ordered Cd0.4Hg0.4Zn0.2Se (space group Cm) | PBEsol | heat of formation -0.43 eV atom⁻¹
YPtPdIn (space group P63mc), neutral Pd self-interstitial, 32-atom cell | HSE06 | near-Fermi-level density of states (DOS, window half-width ≈ 0.4 eV) 0.433 states/eV per atom
CaAl2O4 (space group P21/m), substitutional Ta on the Ca site, 1 in 4 | HSE06 | calculated width of the largest electronic gap close to EF 4.108 eV | calculated energy gap between occupied and unoccupied states 1.319 eV | total spin magnetic moment of the cell 1 μ_B | largest atomic spin magnetic moment 0.645 μ_B
SrGa4O7 (space group C2/c), substitutional Ca on the Ga site (site 2 of 2), 1 in 8 | LDA (remark: doubtful: it includes the strain energy of another functional's geometry) | substitution energy 1.25 eV
ordered CuSnAs0.5PSb0.5 (space group C2) | PET-OMat-S (machine-learned potential) | GH 16.23 GPa | isotropic Young's modulus in the Voigt–Reuss–Hill (VRH) scheme 44.78 GPa | highest Gamma-point phonon wavenumber of the calculated cell 310.1 cm⁻¹ | enthalpy of mixing ΔH_mix from the C2 end members Cu2Sn2P3Sb and Cu2Sn2As3Sb -2.438 meV per atom | VRH Poisson's ratio 0.380 | vL (polycrystal) 3.959 km s⁻¹
CaPt2GaSi (space group Cmme), substitutional Fe on the Pt site (5-fold site), 1 in 12 | r2SCAN+rVV10 (remark: doubtful: it includes the strain energy of another functional's geometry) | substitution energy 2.62 eV
Sn2GeSi (space group I-42d), neutral Si-on-Ge antisite, 32-atom cell | HISS+SOC | calculated width of the largest electronic gap close to EF 0.927 eV | calculated energy gap between occupied and unoccupied states 0.927 eV
tetragonal Fe2B (space group I4/mcm) | optB86b-vdW | near-Fermi-level density of states (DOS, window half-width ≈ 0.4 eV) 0.885 states/eV per atom | spin polarization near the Fermi level -7.52 % | largest atomic spin magnetic moment 1.705 μ_B [experiment: ordered moment 1.9 μB (tetragonal CuAl2-type, for Fe)]